Simulation summary

At the r2SCAN+U level, V3Cr7O16 in P1 shows a cell volume per atom of 9.9 Å³/atom.

At the HSEsol level, LiBaInP2 in I-4m2 shows a cell volume per atom of 22.5 Å³/atom.

According to r2SCAN, FeMnGd2C4 in Pm has a cell volume per atom of 12.8 Å³/atom.

At the r2SCAN+rVV10 level, Bi2Au2AgK3 in C2/m shows a cell volume per atom of 30.4 Å³/atom.

According to HSE06, BiLaBa2O6 in R-3 has a cell volume per atom of 16.9 Å³/atom.

According to PBE, Os2TiSi in Fm-3m has a cell volume per atom of 13.8 Å³/atom.

At the r2SCAN level, Bi4PdRh in I422 shows a cell volume per atom of 23.9 Å³/atom.

According to PBE, λ-MnO2 has a cell volume per atom of 11.0 Å³/atom. As measured, MnO2 (P42/mnm) has a volume of 9.25 Å³/atom (diffraction).